Calculations on Sn₃SiGe₄ (P3m1) (-1.5% biaxial strain in the (11-20) plane) with GFN1-xTB (tight binding) yield an average volume per atom of 27.0 Å3/atom.

With DFT-LDA, we obtain for CsHgSbSe₃ (Cmc2₁) (+2% biaxial strain in the (100) plane) an average volume per atom of 30.6 Å3/atom.

Calculations on R8 Si (R-3) (+2% biaxial strain in the (0001) plane) with spline MEAM (force field) (remark: doubtful: this method may have relaxed the cell to another structure than the given one) yield an average volume per atom of 17.5 Å3/atom. As measured, unstrained Si (Fd-3m) has a volume of 20.02 Å³/atom (diffraction).

With DFT (r2SCAN), we obtain for LiBiTi₂O₆ (R3) (-1% biaxial strain in the (0001) plane) an average volume per atom of 11.3 Å3/atom.

With MACE-MPA-0 (machine-learned potential), we obtain for ZrNbN2 (Imma) an average volume per atom of 11.6 Å3/atom.

Calculations on YTaBr₇Cl (P1) (+2.4% biaxial strain in the (100) plane) with PBE+D3(BJ) yield an average volume per atom of 33.1 Å3/atom.

Calculations on lead metagermanate (R32) with PBE+D3 yield an average volume per atom of 13.6 Å3/atom. Measurements on PbGeO3 (R-3) find a volume of 17.08 Å³/atom (293 K, diffraction).

With PBE+U, we obtain for Ni3As2O8 (Cmce) an average volume per atom of 10.9 Å3/atom. Experimentally, Ni3As2O8 (Cmce) has a volume of 10.51 Å³/atom (diffraction).

With PET-MAD-S 1.6 (machine-learned potential), we obtain for Sr₃Ti₂ZrO₉ (P4/mmm) (at 2 GPa) an average volume per atom of 12.6 Å3/atom.

Calculations on r-boron nitride with DFT-LDA yield an average volume per atom of 8.7 Å3/atom. Experimentally, BN (F-43m) has a volume of 5.91 Å³/atom (diffraction).

Calculations on cubic potassium hexachlorotellurate (at 1 GPa) with DFT (PBE) yield an average volume per atom of 29.0 Å3/atom. Experiment gives K2TeCl6 (Fm-3m) at ambient pressure a volume of 28.96 Å³/atom (diffraction).

Calculations on HfV4C3 (P63/mmc) (at 5 GPa) with GFN1-xTB (tight binding) (remark: doubtful: it relaxed to a cell whose proportions differ from the given one's by over 8%) yield an average volume per atom of 10.5 Å3/atom.